DFT results

AgBiCu2I6 (space group C2) / r2SCAN+rVV10 / cell volume per atom: 33 Å³/atom
Na3Mn(CO3)As (space group P21) / r2SCAN meta-GGA / cell volume per atom: 15 Å³/atom
FeCo2Ir5 (space group C2/m) / r2SCAN meta-GGA / cell volume per atom: 13 Å³/atom
WS2 (space group P21/m) / DFT (PBE) / cell volume per atom: 22 Å³/atom; vs measured: WS2 (R3m): volume 17.74 Å³/atom (diffraction)
fcc Ni / DFT (PBE) / cell volume per atom: 11 Å³/atom; vs measured: volume 10.94 Å³/atom (293 K, diffraction)
Cs2PdF4 (space group I4/mmm) / r2SCAN+rVV10 / cell volume per atom: 24 Å³/atom
MgZr3Nb5 (space group I4mm) / r2SCAN meta-GGA / cell volume per atom: 20 Å³/atom
Li2HgSBr2 (space group Cmc21) / r2SCAN+rVV10 / cell volume per atom: 25 Å³/atom
KCu3S3 (space group P4/nmm) / r2SCAN meta-GGA / cell volume per atom: 19 Å³/atom
Cs2CrGeCl6 (space group I4/mmm) / r2SCAN+U+rVV10 / cell volume per atom: 27 Å³/atom
VFeH (space group Pmma) / r2SCAN meta-GGA / cell volume per atom: 9 Å³/atom
RbO3 (space group P21) / r2SCAN meta-GGA / cell volume per atom: 18 Å³/atom
MgSO4 (space group P21/c) / r2SCAN meta-GGA / cell volume per atom: 12 Å³/atom; vs measured: MgSO4 (Pnma): volume 11.35 Å³/atom (diffraction)
CsLuS2 (space group R-3m) / r2SCAN+rVV10 / cell volume per atom: 27 Å³/atom
Na3Tl2Pb2F9 (space group C2/m) / r2SCAN meta-GGA / cell volume per atom: 17 Å³/atom
Sc5Mg3Pt2Cd2 (space group F-43m) / r2SCAN meta-GGA / cell volume per atom: 22 Å³/atom